According to PBE+D3(BJ), B$_4$N$_3$P (space group P$\bar{6}$m2, no. 187) has an elastic stiffness c33 of 27.34 GPa and an elastic stiffness c44 of 3.07 GPa.
According to r2SCAN, cubic SrHfO$_3$ has a computed lowest direct band-gap energy E$_{dir}$ of 4.677 eV. In the lab, SrHfO3 (Pnma) shows a band gap of 6.1 eV (film, spectroscopic ellipsometry).
At the PBEsol level, LaGaO$_3$ (space group Imma, no. 74) shows a computed electronic band gap of 3.46 eV. When LaGaO3 (Pnma) is measured, the band gap is 4.4 eV.
At the LDA level, ordered Sc$_{0.25}$In$_{0.25}$Al$_{0.5}$N (space group I$\bar{4}$, no. 82) (under biaxial strain of -1% in the (001) plane) shows an elastic strain energy of 1.431 meV atom⁻¹ and a mean in-plane stress (negative in compression) of -1.917 GPa.
According to PBEsol, ordered CuIn$_{0.5}$Ga$_{0.5}$O$_2$ (space group P$\bar{3}$m1, no. 164) (lattice parameters set to Cu$_2$InAlO$_4$ values) has an average nearest-neighbour interatomic distance of 1.879 Å and an average of the 6 shortest interatomic distances from the Ga site of 2.012 Å.
At the LDA level, BiNiO3 (space group R3c) (spins ferromagnetic) shows an average volume per atom of 10.7 Å^3/atom.
At the EAM (force field) level, L1₂-ordered Pt$_3$Ag (under biaxial strain of +1.5% in the (110) plane) shows a lowest optical-branch frequency at the BZ center (negative for an imaginary mode) of 92.09 cm^-1.
At the PBE level, K$_3$BiNb$_2$O$_9$ (space group P4mm, no. 99) shows an average volume per atom of 13.8 Å^3/atom.
According to PBE+D3(BJ), VOF$_3$ (space group P2$_1$/c, no. 14) (under biaxial strain of -1.5% in the (010) plane) has a length of lattice vector a of 4.778 Å, a b of 12.64 Å, a c of 4.719 Å, a ρ of 3.015 g/cm³, an average nearest-neighbour interatomic distance of 1.712 Å and a minimum distance from V to its nearest neighbors of 1.572 Å. Experiment gives VOF3 (P21/c) a = 5.569, b = 5.007, c = 9.341 Å (single crystal, single-crystal X-ray diffraction, on the paper's own axes). Experiment gives unstrained VOF3 (phase not stated) a density of 2.459 g/cm³ (293 K, pycnometry).
According to PBE, Cd$_2$PCl (space group R$\bar{3}$m, no. 166) has a N(E) within ~0.2 eV of E$_F$ of 0.177 states/eV per atom and a ⟨v$_F$⟩ of 4.878 10⁵ m/s.
According to AM05, MgSc$_2$C$_2$ (space group P$\bar{6}$m2, no. 187) (under biaxial strain of +1% in the (0001) plane) has a lowest optical-branch frequency at the BZ center (negative for an imaginary mode) of 107.1 cm^-1.
According to revPBE, NbIr (space group P4/mmm) has a N(E) within ~0.2 eV of E$_F$ of 0.846 states/eV per atom and a ⟨v$_F$⟩ of 6.000 10⁵ m/s.